compound & symmetry & case & theory & remark & calculated band gap [eV] & experiment \\
\hline
Hf$_2$AlGe$_2$ & No. 12 & - & hybrid DFT (HSE06) & - & 0.00 & - \\
Na$_2$MgZrSe$_4$ & No. 10 & -0.5% (010) biaxial strain & rSCAN & - & 1.00 & - \\
Cu$_2$HgPbS$_4$ & No. 121 & at p = 2 GPa & DFT (r2SCAN) & - & 0.00 & - \\
Pd$_5$Sn & No. 155 & - & mBEEF & - & 0.00 & - \\
Li$_2$InAlSe$_4$ & No. 82 & - & hybrid DFT (HSE06) & - & 3.20 & - \\
ordered Ga$_2$Se$_{2.5}$S$_{0.5}$ & No. 8 & - & hybrid DFT (HSE06) & - & 1.62 & - \\
Pd2In3 & P-3m1 & +2% uniaxial strain along [11-20], other dimensions held & hybrid DFT (HSE06) & - & 0.00 & - \\
Ti$_2$VMo$_2$ & No. 166 & - & DFT-LDA & - & 0.00 & - \\
CdHfO$_3$ & No. 148 & at the lattice parameters of CaHfO$_3$ & DFT (PBEsol) & - & 2.82 & - \\
Rh$_2$ZnIn & No. 123 & - & HISS & - & 0.00 & - \\
TiSiC$_2$ & No. 156 & - & hybrid DFT (HSE06) & - & 1.75 & - \\
Ca$_2$Ag$_3$Ga & No. 8 & - & hybrid DFT (HSE06) & - & 0.00 & - \\
TaCu$_2$Al & No. 123 & at the lattice parameters of TaCo$_2$Al & WC & - & 0.00 & - \\
AgGeNO & No. 59 & - & SCAN & - & 0.00 & - \\
Sn$_3$Se$_2$I$_2$ & No. 12 & at the lattice parameters of Sn$_3$S$_2$I$_2$ & r2SCAN+rVV10 & - & 0.61 & - \\
RbPtO6I & P312 & - & DD-RSH-CAM & - & 5.86 & - \\
ordered Cs$_{0.5}$Rb$_{0.5}$Br$_2$ & No. 12 & - & DFT (r2SCAN) & - & 2.20 & - \\
CaCrF6 & R-3m & - & DFT (r2SCAN) & doubtful: the run may have ended in a false, metastable or unconverged electronic or spin state & 0.00 & - \\
Ag$_3$AuSn$_2$ & No. 164 & at the lattice parameters of Pd$_3$AuSn$_2$ & HISS & - & 0.00 & - \\
CrHfAs2 & P-3m1 & +2% biaxial strain in the (0001) plane, other dimensions held & DFT (r2SCAN) & - & 0.00 & - \\
SrTe & No. 221 & at the lattice parameters of BaTe & PBE0 & - & 1.87 & unstrained SrTe (Fm-3m): smallest direct gap = 3.6 eV (optical spectroscopy) \\
Mn$_3$InC & No. 221 & - & hybrid DFT (HSE06) & - & 0.00 & - \\
CsBrF$_2$ & No. 58 & +1% (010) biaxial strain & evGW0@r2SCAN & - & 8.17 & - \\
In$_2$TlAl$_2$Sb$_5$ & No. 44 & - & r2SCAN+SOC & doubtful: the gap is so narrow that the bands may be crossed or inverted & 0.09 & - \\
epsilon-Fe & - & under +0.75% shear between [0001] and [1$\bar{1}$00] & hybrid DFT (HSE06) & - & 0.00 & unstrained Fe (Im-3m): band gap = 0 eV (a metal, no gap) \\
ZrV$_2$N$_3$ & No. 155 & at the lattice parameters of ZrNb$_2$N$_3$ & hybrid DFT (HSE06) & - & 0.00 & - \\
Sc$_6$CuAuIn$_4$ & No. 139 & (001) in-plane biaxial strain of +3%, no out-of-plane cell relaxation & DFT (r2SCAN) & - & 0.00 & - \\
BaAu$_2$Si$_2$ & No. 69 & - & hybrid DFT (HSE06) & - & 0.00 & - \\
Mg$_2$Zn$_3$CdSe$_4$Te$_2$ & No. 8 & - & HISS & - & 1.85 & - \\
Zr$_2$WSi$_6$ & No. 21 & at the lattice parameters of Ta$_2$WSi$_6$ & TPSS & - & 0.00 & - \\
SrAuAs & No. 194 & - & DFT (r2SCAN) & - & 0.00 & - \\
MgZnSn$_2$As$_4$ & No. 82 & +2% (100) biaxial strain & r2SCAN+D3(BJ)-ATM & - & 0.48 & - \\